| compound | theory | volume per atom [Å^3/atom] | experiment |
|---|---|---|---|
| cubic molybdenum(VI) oxide | PBEsol | 13.6 | MoO3 (Pnma): volume = 12.68 Å³/atom (diffraction) |